DFT results

Task: estimate the PBE+U result for PbFePO₅ [C2/m].
Answer: formation energy -2.05 eV/atom

Task: estimate the GW (G0W0 from PBE) result for zirconium oxide [P4₂/nmc].
Answer: calculated band gap 5.58 eV
In experiments on it, the band gap is 5.8 eV (tetragonal).

Task: estimate the PET-OMat-S (machine-learned potential) result for defect chalcopyrite cadmium selenogallate [I4̄] (-0.75% biaxial strain in the (110) plane).
Answer: energy relative to the unstrained cell 0.640 meV/atom and mean in-plane stress, positive in tension -0.510 GPa

Task: estimate the DFT (PBEsol) result for In3GaO6 [R32] (+2.25% biaxial strain in the (10-10) plane).
Answer: volume 12.3 Å³/atom

Task: estimate the DFT (PBEsol) result for HfZr2TiSi4 [Pm] (+1.6% biaxial strain in the (100) plane).
Answer: longest distance from Zr to its first shell of neighbours 2.933 Å and strain normal to the (100) plane -0.816 %

Q: What does MACE-MPA-0 (machine-learned potential) give for Zn₂HfSnO₆ [R3] (+1.6% biaxial strain in the (11-20) plane)?
A: The volume is 12.2 Å³/atom.

Q: What does r²SCAN+rVV10 give for ZrV₂SSe₅ [P3m1] (remark: doubtful: it includes the strain energy of another functional's geometry)?
A: The formation energy is -1.08 eV/atom.

Q: What does WC give for Zr2Ti2CrN5 [Immm]?
A: The density of states within about 0.2 eV of the Fermi level is 0.393 states/eV per atom, the spin polarisation near the Fermi level is 3.33 % and the largest spin moment on one atom is 2.395 μB.

Q: What does HSE06@PBE give for ZnSn3O4 [P4mm]?
A: The calculated smallest direct gap is 2.300 eV.

Q: What does DFT (PBE) give for Rb₂PdAgF₆ [I4/mmm]?
A: The density of states within about 0.2 eV of the Fermi level is 0.354 states/eV per atom.

Task: estimate the r²SCAN+rVV10 result for zincblende SnGe.
Answer: volume 28.5 Å³/atom

Q: What does DFT (PBE) give for KO₃Br [R3m] (-3% biaxial strain in the (0001) plane, other dimensions held)?
A: The static dielectric constant is 5.9.
As measured, unstrained KO3Br (R3m) has a static permittivity of 7.3 (295 K, dielectric measurement at 2 MHz).

Q: What does DFT (PBEsol) give for LaNi₂As₂ [I4/mmm]?
A: The volume is 16.8 Å³/atom.

Q: What does DFT (PBEsol) give for HfNbN₂ [P3m1]?
A: The calculated band gap is 0.00 eV.

Q: What does DFT (PBEsol) give for Mg2CdZnO4 [P4/mmm] (-1% biaxial strain in the (110) plane)?
A: The lowest optical phonon at the zone centre (negative if imaginary) is 115.4 cm⁻¹.

Q: What does DFT (PBEsol) give for TiPtZn₂ [Fm3̄m]?
A: The formation energy is -0.49 eV/atom.

Q: What does PET-OMat-S+D3(BJ) (machine-learned potential) give for aluminium selenide [Cc]?
A: The formation energy is -0.81 eV/atom.
Measurements on it find a formation enthalpy of -569 kJ/mol (298 K, thermochemical tables).

Task: estimate the DFT (PBE) result for silicon dioxide [P6₃22] (-1.2% biaxial strain in the (0001) plane).
Answer: volume 15.9 Å³/atom
In experiments on unstrained SiO2 (P3221), the volume is 12.56 Å³/atom (298 K, diffraction).

Task: estimate the DFT (PBEsol) result for TiNiSi₂ [P4/mmm] (+3% uniaxial strain along [001]).
Answer: volume 12.6 Å³/atom

Q: What does DFT (PBE) give for lead-tin yellow type I (Pb₂SnO₄) [P4₂/mbc] (at 2 GPa)?
A: The electron effective mass is 0.31 m_e.

Task: estimate the DFT (r2SCAN) result for LiHTa₂O₆ [R3].
Answer: formation energy -2.51 eV/atom

Task: estimate the PET-OMat-S (machine-learned potential) result for CdSb₂ [Pna2₁].
Answer: bulk modulus 30 GPa

Q: What does DFT (PBEsol) give for RuRhPtNi [Pmmm]?
A: The density of states within about 0.2 eV of the Fermi level is 1.657 states/eV per atom, the mean Fermi velocity is 2.906 10⁵ m/s, the spin polarisation near the Fermi level is -7.96 % and the largest spin moment on one atom is 0.336 μB.

Q: What does DFT (PBE) give for a nanosheet of indium(II) telluride?
A: The mean in-plane Young's modulus of the sheet is 39.91 N/m.

Q: What does LAK give for AgInSeS [I2₁2₁2₁]?
A: The hole mass (harmonic mean over directions) is 0.408 m_e.

Task: estimate the PET-OMat-S (machine-learned potential) result for Ti6GaSb [P-6m2].
Answer: elastic constant C11 -20.74 GPa, elastic constant C12 289.9 GPa, elastic constant C13 72.79 GPa, elastic constant C33 202.9 GPa and elastic constant C44 37.70 GPa

Q: What does B3LYP give for cubic potassium hexachlorotellurate(IV) [Fm3̄m] (at 4 GPa)?
A: The calculated band gap is 3.24 eV.

Q: What does MACE-MPA-0 (machine-learned potential) give for ScBAl2N4 [Pm]?
A: The volume is 10.4 Å³/atom.

Q: What does PET-OMAD-S (machine-learned potential) give for Nb₂CN [P4/mmm]?
A: The lowest optical phonon at the zone centre (negative if imaginary) is -112.2 cm⁻¹.

Task: estimate the DFT (PBE) result for full-Heusler NbFe2Al [Fm-3m].
Answer: volume 12.9 Å³/atom

Q: What does optB88-vdW give for Ca₃P₂As₄Cl₄ [P3m1] (on the lattice of Pb3P2As4Cl4) (remark: doubtful)?
A: The density of states within about 0.4 eV of the Fermi level is 0.430 states/eV per atom.

Task: estimate the PET-OMat-S (machine-learned potential) result for HNiS₂ [Cmcm] (remark: without LO-TO splitting).
Answer: highest zone-center phonon 1067 cm-1